Calculated properties

hexagonal MoPdGe in P-62m; PET-OMAD-S (machine-learned potential); bulk modulus B0: 208 GPa
cubic double perovskite Ba2YTaO6; PET-OMAD-S (machine-learned potential); bulk modulus B0: 143 GPa [measured: bulk modulus 157 GPa (powder, synchrotron X-ray diffraction in a diamond anvil cell)]
rhombohedral RuNi2AgAl4 in R-3m, +1.2% biaxial strain in the (0001) plane; DFT-PBE; average volume per atom: 13.8 A^3/atom
CuI, sheet, -3% uniaxial strain in its plane, at right angles to a shortest lattice vector; DFT-PBE (remark: doubtful); lateral strain ε_lat (in-plane): -0.025 %
orthorhombic Ru3NiCuAl3 in Amm2, +0.5% biaxial strain in the (001) plane; MACE-MPA-0 (machine-learned potential); average volume per atom: 13.2 A^3/atom
rhombohedral ZnGeN2 in R3m; DFT-PBE; average volume per atom: 12.1 A^3/atom [measured: ZnGeN2 (Pna21): volume 11.40 Å³/atom (diffraction)]
orthorhombic RbKSe3 in Cmc2_1; MACE-MPA-0 (machine-learned potential); ΔHf: -0.82 eV atom⁻¹
InSe, 2D sheet; AM05 (remark: without LO-TO splitting); top zone-centre optical mode: 227 cm^-1
orthorhombic Ag3Pt3Si2 in Pmmm; DFT-PBEsol; ΔHf: -0.11 eV atom⁻¹
orthorhombic Ni3Ag3Sn2 in Pmm2; DFT-PBEsol; ΔHf: 0.01 eV atom⁻¹
tetragonal TiW2N3 in I4/mmm, on the lattice of ZrW2N3; DFT-PBEsol; calculated energy gap: 0.00 eV
hexagonal Na2Pt in P6_3/mmc; MACE-MPA-0 (machine-learned potential); frequency of the lowest Γ-point optical mode (negative values denote imaginary frequencies): -35.92 cm^-1